Calculated properties

SevenNet-l3i5 (machine-learned potential) gives BiFeSc4 (C2/c) a VRH shear modulus G of 17.84 GPa, a VRH-averaged elastic modulus E of 47.86 GPa, a Poisson's ratio (Hill) of 0.341, a speed of sound (longitudinal, polycrystalline) of 3.658 km s⁻¹, a polycrystalline transverse sound velocity of 1.795 km s⁻¹ and a θ_D^el of 213.4 K.
r²SCAN predicts that Co incorporated on the Ni sublattice (CoNi) in NiNbTe5 (P2_1/m) (site fraction 1/4) (remark: doubtful: it includes the strain energy of another functional's geometry) has a substitutional energy of 0.5 eV.
r²SCAN gives the (11-20) face of CuPtNb (P-6m2) (d_slab = 8.6 Å) a work function φ of 4.7 eV.
r²SCAN gives the (001) face of Ga2GeO5 (Cmcm) (d_slab = 14.4 Å) an EA of 4.0 eV.
LDA gives the (100) face of GaRh2BaAs (I4mm) (d_slab = 4.2 Å) an electronic DOS in a window of about ±0.2 eV centered on the Fermi energy of 0.655 states/eV per atom.
r²SCAN predicts that Sn substituting for Ta in β-Li3TaO4 (C2/c) (1 in 4) has a lattice constant a of 8.502 Å, a b lattice parameter of 8.496 Å, a unit-cell edge length c of 9.356 Å, an average bond length at the dopant site (6 nearest neighbors) of 2.061 Å and a relative change in mean atomic volume of 1.081 %.
TASK predicts that the (110) face of InCrHf2 (P4/mmm) (d_slab = 11.5 Å) (remark: doubtful) has a work function φ of 4.0 eV.
PET-OMat-S (machine-learned potential) gives Sc2Co3Ga (P63/mmc) (remark: doubtful: it relaxed to a cell whose proportions differ from the given one's by over 8%; without LO-TO splitting) an ω_max(Γ) of 292 1/cm.
GGA-PBEsol predicts that the (100) face of AuCsSe3 (C2/c) (d_slab = 9.1 Å) has an ionisation energy of 4.6 eV.
HISS+SOC gives the (110) surface of YSO (Cmce) (5.1 Å film) a calculated direct gap E_g,dir of 3.884 eV.
optB88-vdW predicts that a neutral Sc interstitial in Ba3Sc2WO9 (P-3m1) (30-atom cell, from the pure elements) (remark: doubtful: it includes the strain energy of another functional's geometry) has a ΔE_f of 3.3 eV.
HSE06 gives Si incorporated on the C sublattice (SiC) in discandium carbide (P-3m1) (site fraction 1/9) an electronic DOS in a window of about ±0.4 eV centered on the Fermi energy of 0.585 states/eV per atom.
GGA-PBEsol gives the (101) surface of CaFe2Si2 (I4/mmm) (10.8 Å film) a surface energy of 2.0 J m⁻².
r²SCAN+D3(BJ)-ATM gives the (11-20) face of TlRbS (P3m1) (d_slab = 8.6 Å) an EA of 1.6 eV.
HSE06 predicts that the (010) face of FeAsSe (P2_1/c) (d_slab = 5.8 Å) has a calculated band gap E_g of 0.7 eV. In the lab, bulk FeAsSe (P21/c) shows a band gap of 0.6 eV (Arrhenius slope of resistivity).
HSE06 gives the (110) face of ordered BeSe0.5Te0.5 (I-42d) (d_slab = 7.6 Å) a surface energy of 0.5 J m⁻².
r²SCAN gives the (11-20) surface of Ni3Fe (R-3m) (3.7 Å film) a calculated band gap E_g of 0.0 eV.
r²SCAN+D3(BJ) predicts that vanadium incorporated on the S sublattice in gallium(II) sulfide (R-3m) (x_V = 7.14%) has a total spin magnetic moment of the cell of 5 μB and a maximum local spin moment of 3.224 μB.
HSE06+D3(BJ) gives Al incorporated on the Zn sublattice (AlZn) in ZnSnMg2O4 (Pmm2) (site fraction 1/4) (remark: doubtful) a total spin magnetic moment of the cell of 0.000 μB and a maximum local spin moment of 0.000 μB.
r²SCAN predicts that neutral Li at an interstitial site (Li_i) in ordered Ba0.5Sr0.5Al2O4 (Imm2) (28 atoms per supercell) has a greatest distance moved by any host atom of 0.439 Å.
SCAN+rVV10 predicts that the (10-10) surface of Pd6Sb2P (P-62m) (12.0 Å film) has a work function φ of 4.7 eV.
r²SCAN+SOC gives the (100) face of IrRuLaB2 (I-4m2) (d_slab = 3.9 Å) a work function φ of 4.6 eV.
GGA-PBEsol predicts that the (110) surface of BaPdTe (I41md) (11.4 Å film) has an ionisation energy of 3.5 eV.
LDA predicts that Al incorporated on the Pt sublattice (AlPt) in fluorite-type Sn2Pt (site fraction 1/8) (remark: doubtful) has an electronic DOS in a window of about ±0.4 eV centered on the Fermi energy of 0.443 states/eV per atom.